First-principles data

When ScAuSn5 (P4/mmm) is calculated with N12 (remark: doubtful), the N(E) within ~0.2 eV of E_F is 0.522 states/eV per atom. When BaCuSi2 (Cmcm) is calculated with GAM, the heat of formation is 0.03 eV per atom. When RuAuF6 (R-3m) is calculated with HSE06, the net magnetization is 0.38 μB per atom. We ran TPSS on Rh3Ag2Cu2 (I4mm) (remark: doubtful: it includes the strain energy of another functional's geometry) and found that its heat of formation is 0.13 eV per atom. We ran HSE06 on Ni4Cu5Sn3 (P3m1) and found that its N(E) within ~0.4 eV of E_F is 0.322 states/eV per atom. We ran PET-OMAD-S (machine-learned potential) on Lu3CP (Cmcm) (remark: without LO-TO splitting) and found that its ω_max(Γ) is 466 cm⁻¹. We ran HSE06 on Ga5Te6 (C2/m) and found that its heat of formation is -0.24 eV per atom. We ran PBEsol on Ir2Sn2SeS (Pc) (+2.4% biaxial strain in the (010) plane, other dimensions held) and found that its average electron effective mass is 2.09 m_0. We ran PBEsol on 2H-SiC (P63mc) (initial structure: wurtzite) (remark: without LO-TO splitting) and found that its ω_max(Γ) is 826 cm⁻¹. As measured, SiC (3-layer polytype, F-43m) has a highest zone-centre phonon of 795 cm⁻¹ (Raman). We ran MACE-MPA-0 (machine-learned potential) on CsIBr (C2/m) (C2/m order with 100% unlike pairs) and found that its average volume per atom is 54.9 Å³ per atom. We ran PBEsol on Co3Cu3Sn2 (Pmmm) (+2% uniaxial strain along [010]) and found that its calculated E_gap is 0.00 eV. When C2H6Mg (P21/c) is calculated with rVV10, the calculated minimum direct band gap is 2.545 eV. We ran HSE06 on MgHf4N5 (Immm) and found that its calculated E_gap is 0.00 eV. When CuBi (Pmma) ((001) plane strained biaxially by -1%) is calculated with r2SCAN+D3(BJ), the strain energy is 2.565 meV atom⁻¹ and the average of the two in-plane principal stresses (tension taken as positive) is -1.772 GPa. We ran PBEsol on zinc-blende SiGe (F-43m) and found that its calculated E_gap is 0.47 eV. In experiments on Si0.5Ge0.5 (alloy, amorphous), the optical gap is 1.45 eV (film, hydrogenated a-Si,Ge:H, about 50 at.% Ge, glow discharge, Tauc plot). We ran rVV10 on C16H24B2P2 (P-1) and found that its calculated minimum direct band gap is 3.934 eV. When Ag2HgSiS4 (Pmn21) ((001) plane strained biaxially by -1.5%) is calculated with evGW0@r2SCAN, the calculated E_gap is 1.68 eV. When Ag2BiGaSe4 (P-1) (chemically ordered, P-1) is calculated with PET-MAD-S 1.6 (machine-learned potential), the heat of formation is -0.39 eV per atom. When LaLuV2O8 (I-4m2) ((100) plane strained biaxially by -2.4%) is calculated with r2SCAN+rVV10, the average electron effective mass is 1.18 m_0. When In2Ga2BAs5 (R3m) is calculated with PBEsol, the heat of formation is -0.02 eV per atom. We ran HSE06 on wolframite InNbO4 (+1.6% uniaxial strain parallel to [100]) and found that its calculated E_gap is 4.76 eV. We ran r2SCAN on brownmillerite Ba2In2O5 ((001) plane strained biaxially by -0.5%) and found that its strain energy is 0.602 meV atom⁻¹ and its average of the two in-plane principal stresses (tension taken as positive) is -0.949 GPa. When W2MoVTe8 (P3m1) ((0001) plane strained biaxially by +1.5%) is calculated with r2SCAN+rVV10, the average volume per atom is 26.5 Å³ per atom. We ran MACE-MPA-0 (machine-learned potential) on Fe2Co3Ga (P-3m1) and found that its average volume per atom is 11.8 Å³ per atom. When Sb2O3 (Cmcm) is calculated with optB88-vdW (remark: doubtful: it relaxed to a cell whose proportions differ from the given one's by over 8%), the structural energy difference relative to the Pccn form is 285.8 meV atom⁻¹. When Fe4Ir2GaSn (P-4m2) (at the lattice parameters of Fe4Ir2GaGe) is calculated with PET-OMat-S (machine-learned potential), the polycrystalline shear modulus in the Voigt-Reuss-Hill approximation is 68.16 GPa, the aggregate Young's modulus Y (VRH) is 184.0 GPa, the elastic stiffness coefficient c11 is 336.7 GPa, the elastic stiffness coefficient c12 is 82.75 GPa, the elastic stiffness coefficient c13 is 188.8 GPa and the elastic stiffness coefficient c33 is 247.7 GPa. We ran TASK on C14H20CuF12N2O2 (P2/c) and found that its net magnetization is 0.02 μB per atom. When C10HgMn2O10 (P-1) is calculated with HSE06, the calculated E_gap is 3.76 eV. We ran MACE-MPA-0 (machine-learned potential) on VTa3C3Si (R3m) and found that its bulk modulus is 209 GPa. We ran LDA on Zn2Cd2S2SeTe (Amm2) and found that its calculated E_gap is 0.40 eV. When C2H7N3O2 (P-1) (+2.4% (010) biaxial strain, out-of-plane dimension fixed) is calculated with HSE06+D3, the calculated minimum direct band gap is 5.328 eV, the strain energy is 0.455 meV atom⁻¹ and the average of the two in-plane principal stresses (tension taken as positive) is 0.970 GPa. When gamma-Ba4Ta2O9 (P63/m) (under 8 GPa pressure) is calculated with r2SCAN, the cell length a is 5.985 Å, the c-axis lattice parameter is 15.84 Å, the theoretical density is 7.133 g/cm^3, the nearest-neighbor distance averaged over all atoms is 2.121 Å, the shortest O nearest-neighbour distance is 1.879 Å and the d_max from O to its first coordination shell is 2.127 Å. Experiment gives Ba4Ta2O9 (P63/m) at ambient pressure a = 6.189, c = 16.128 Å (diffraction).